crystal & space group & system & method & remark & result & measured \\
\hline
In$_5$AuY$_3$ & P$\bar{6}$2m, No. 189 & - & r²SCAN & without LO-TO splitting & highest phonon wavenumber at q = 0 (without LO–TO splitting) 163 cm⁻¹ & - \\
Ir4CuNi3 & Pmm2 & - & MACE-MPA-0 (machine-learned potential) & - & ΔE relative to the Fmm2 configuration 2.493 meV atom⁻¹ & - \\
Sn$_2$Zn$_2$Se$_3$Te & P4mm, No. 99 & - & GGA-PBEsol & - & density of electronic states g(E) within roughly 0.2 eV on either side of the Fermi level 0.192 states/eV per atom & - \\
Sn$_2$Mo & Fddd, No. 70 & - & PET-OMat-S (machine-learned potential) & - & compression modulus 116 GPa & - \\
matlockite-type BiOBr & - & under biaxial strain of -1.5% in the (001) plane & rev-vdW-DF2 & - & volume 21.0 Å³ per atom & unstrained BiOBr (P4/nmm): volume = 20.64 Å³/atom (diffraction) \\
SnCdO$_3$ & R$\bar{3}$c, No. 167 & under biaxial strain of +2% in the (0001) plane & DD-r2SCANH & - & calculated VBM–CBM gap 2.70 eV & unstrained SnCdO3 (Pnma): band gap = 3.0 eV (powder) \\
SnZn$_4$SiO$_8$ & P3m1, No. 156 & - & SCAN & - & calculated VBM–CBM gap 1.91 eV & - \\
GaY$_6$ScN$_8$ & P3m1, No. 156 & - & SevenNet-0+D3(BJ) (machine-learned potential) & - & modulus of rigidity (Hill average) 42.31 GPa; E$_{Hill}$ 115.2 GPa; C$_{11}$ 175.9 GPa; C$_{12}$ 140.5 GPa; C$_{13}$ 89.12 GPa; C$_{33}$ 255.3 GPa & - \\